| compound | space group | system | method | remark | result | measured |
|---|---|---|---|---|---|---|
| LaYNi2Au | Amm2 | 1 + 1 superlattice | PET-OMat-S (machine-learned potential) | - | elastic Debye temperature 211.1 K | - |
| monoclinic Cs$_2$NiRhS$_4$ | P2/m | m/n superlattice, m = 1, n = 1 | r2SCAN+rVV10 | doubtful: it includes the strain energy of another functional's geometry | formation energy -0.84 eV per atom | - |
| rhombohedral Sc$_2$SbS | R$\bar{3}$m | - | vdW-DF2 | doubtful: it includes the strain energy of another functional's geometry | formation energy -1.37 eV per atom | - |
| trigonal Ba$_2$AlGaSn$_2$H$_2$ | P3m1 | m/n superlattice, m = 2, n = 2 | AM05 | doubtful: it includes the strain energy of another functional's geometry | formation energy -0.57 eV per atom | - |
| tetragonal TiFe$_2$Al | P4/mmm | - | PBEsol | - | density of states within about 0.4 eV of the Fermi level 1.135 states/eV per atom; spin polarisation near the Fermi level -30.26 %; largest spin moment on one atom 0.333 μB | - |
| orthorhombic HfFeZn$_2$Ag$_2$ | Imm2 | m/n superlattice, m = 1, n = 1 | PBEsol | - | bulk modulus 133 GPa | - |
| tetragonal U$_2$BiSbTe$_2$ | P$\bar{4}$m2 | m/n superlattice, m = 1, n = 1 | PBEsol+SOC | - | density of states within about 0.4 eV of the Fermi level 1.923 states/eV per atom; largest spin moment on one atom 2.011 μB; largest orbital moment on one atom, in size 2.787 μB | - |
| MoAsP | Pca21 | 2 + 2 superlattice | HSE06 | - | volume 15.5 Å³ per atom | - |
| Pb3SnO | Pm-3m | - | r2SCAN+rVV10 | doubtful: it includes the strain energy of another functional's geometry | formation energy -0.35 eV per atom | - |
| monoclinic CsRbHfF$_4$Br$_2$ | P2/m | m/n superlattice, m = 2, n = 2 | M06-SX | doubtful: differences from other cells or methods may come from unequal k-meshes, smearings or other settings | theoretical band gap 6.40 eV | - |
| B2 RuAl | Pm-3m | - | r2SCAN | - | volume 13.3 Å³ per atom | volume 13.39 Å³/atom (diffraction) |
| tetragonal MnCuCo4Sn2 | P4/mmm | superlattice with 2/2 periodicity | HSE06 | doubtful: it relaxed to a cell whose proportions differ from the given one's by over 8% | magnetic moment 1.34 μB per atom | - |